First-principles data

Q: What does DFT (r2SCAN) give for Ba₃SrBiO₆ (R3̄)?
A: The quadrupole coupling size (Sr) is 77.5 MHz and the highest NQR line (Sr) is 12.9 MHz.

Task: estimate the r2SCAN+U result for FeCrO₃ (R3̄).
Answer: mean Bader charge (Fe) 1.89 e, mean Bader charge (Cr) 1.89 e and mean Bader charge (O) -1.26 e

Task: estimate the r2SCAN+U result for TbYCr₂O₈ (F222) (remark: 4f levels left out).
Answer: energy above hull 0.0 meV/atom, density 5.02 g/cm³ and net moment without 4f moments 2 μB per formula unit

Q: What does DFT (r2SCAN) give for Ca₂Pt₂Zn (Immm)?
A: The elastic constant (C44) is 26.0 GPa, the elastic constant (C55) is 30.7 GPa and the elastic constant (C66) is 47.0 GPa.

Q: What does r2SCAN+U give for RbNa₂PuI₆ (R3)?
A: The electrons per atom (filled shells, Rb 4p) is 6.0, the band centre from the valence band top (filled shells, Rb 4p) is -9.98 eV, the electrons per atom (filled shells, Pu 6d) is 2.0, the electrons per atom (filled shells, Pu 5f) is 5.3, the band centre from the valence band top (filled shells, Pu 5f) is -0.74 eV and the electrons per atom (filled shells, I 5p) is 5.5.

Task: estimate the DFT (r2SCAN) result for Rb₃Sr₂SbO₆ (C2/m).
Answer: electrons per atom (filled shells, Rb 4p) 5.9, band centre from the valence band top (filled shells, Rb 4p) -10.23 eV, electrons per atom (filled shells, Sb 5s) 0.8, band centre from the valence band top (filled shells, Sb 5s) -6.71 eV, electrons per atom (filled shells, Sb 5p) 1.1 and band centre from the valence band top (filled shells, Sb 5p) -3.36 eV

Experiment gives CH6MnN10 (P21/c) a volume of 11.40 Å³/atom (320 K, diffraction).
Task: estimate the r2SCAN+rVV10 result for CH₆MnN₁₀ (P2₁/c).
Answer: volume 10.6 Å³/atom

Q: What does DFT (r2SCAN) give for ReGa₄ (Im3̄m)?
A: The states at the Fermi level is 0.36 per eV per atom.